Calculated properties

Formula & Symmetry & System & Method & Remark & Atomic volume [Å³/atom] & measured \\
\hline
Ti$_2$MoAl$_2$ & Amm2 & - & DFT-r2SCAN & - & 16 & - \\
HfAl$_2$Mn$_3$ & P4/mmm & - & DFT (LDA) & doubtful: it relaxed to a cell whose proportions differ from the given one's by over 8% & 13 & - \\
Mg$_2$PbS$_3$ & P$\bar{3}$m1 & - & SCAN+rVV10 & - & 20 & - \\
Sc$_2$As & P$\bar{6}$2m & - & optB88-vdW & - & 20 & - \\
HfTa$_3$Si$_2$ & Fmm2 & - & DFT-HSE06 & - & 17 & - \\
LaNiRuGe2 & I-4m2 & - & TM & - & 18 & - \\
HfZrTi$_2$Ta$_4$Ge$_4$ & Amm2 & at 4 GPa & DFT-r2SCAN & - & 17 & - \\
HgScAu$_2$Si$_2$ & P$\bar{6}$m2 & +4.5% biaxial strain in the (0001) plane & DFT-r2SCAN & - & 19 & - \\
Mg$_2$Cu$_6$C & Fm$\bar{3}$m & - & DFT-r2SCAN & - & 12 & - \\
silver thioaluminate & P3m1 & -0.8% biaxial strain in the (11-20) plane & WC & - & 18 & unstrained AgAlS2 (P3m1): volume = 18.14 Å³/atom (diffraction) \\
PtAl$_3$ & P$\bar{3}$m1 & - & DFT-r2SCAN & - & 16 & - \\
ScZnAlO$_4$ & Imma & - & DFT-r2SCAN & - & 11 & - \\
MgCdHg3S5 & R3m & -1.5% biaxial strain in the (10-10) plane & DFT-PBEsol & - & 24 & - \\
CaAg$_2$Se$_4$ & I4$_1$/a & - & DFT-r2SCAN & - & 25 & - \\
CaNiSi2 & R-3m & - & DFT-HSE06 & - & 17 & - \\
InGa2AlP4 & P-42m & - & DFT-PBEsol & - & 21 & - \\